Simulation summary

SevenNet-0+D3(BJ) (machine-learned potential) gives BeSe in P-3m1 (remark: doubtful: it relaxed to a cell whose proportions differ from the given one's by over 8%) an atomic volume of 17.9 Å³/atom.
hybrid DFT (HSE06) gives PtAu4Cu3 in Pmmm an atomic volume of 15.3 Å³/atom.
r2SCAN-L predicts that ordered ScTe0.5Se0.5 in P4/mmm has an atomic volume of 23.0 Å³/atom.
DFT (PBEsol) predicts that URhIn in P-62m (+1% biaxial strain in the (0001) plane) has an atomic volume of 20.2 Å³/atom.
DFT (LDA) gives K2S5 in C2/m an atomic volume of 22.5 Å³/atom. When K2S5 (P212121) is measured, the volume is 26.66 Å³/atom (diffraction).
CHGNet 0.3.0 (machine-learned potential) gives SnSiO4 in P312 (-1.5% biaxial strain in the (0001) plane) an atomic volume of 19.5 Å³/atom.
DFT (PBEsol) gives CdSnAs2 in Ama2 an atomic volume of 28.1 Å³/atom.
DFT (r2SCAN) predicts that InAlWO6 in P-31c has an atomic volume of 11.0 Å³/atom.
SevenNet-0 (machine-learned potential) gives Pb2CdSn2S5 in R3m an atomic volume of 25.2 Å³/atom.
DFT (LDA) gives CsBiTe2 in R3m an atomic volume of 38.6 Å³/atom.
MACE-MPA-0 (machine-learned potential) predicts that ScZrBi in I4/mmm (biaxially strained by -1.5% in the (110) plane) has an atomic volume of 23.9 Å³/atom.
PET-MAD-S 1.6 (machine-learned potential) predicts that La2SbSe in Fd-3m (biaxially strained by -1.2% in the (001) plane) has an atomic volume of 31.0 Å³/atom.
DFT (PBEsol) predicts that PdCu4Ga in F-43m has an atomic volume of 12.8 Å³/atom.
DFT (PBEsol) predicts that Heusler NbCo2Al (moments aligned in the same direction) has an atomic volume of 12.8 Å³/atom.
HSEsol predicts that alpha-MoB (uniaxially strained by +2% along [001]) has an atomic volume of 10.1 Å³/atom. Measurements on unstrained MoB (I41/amd) find a volume of 10.23 Å³/atom (diffraction).
r2SCAN+D3(BJ) gives 1T-HfSe2 in P-3m1 (+3% uniaxial strain along [1-100]) an atomic volume of 25.6 Å³/atom.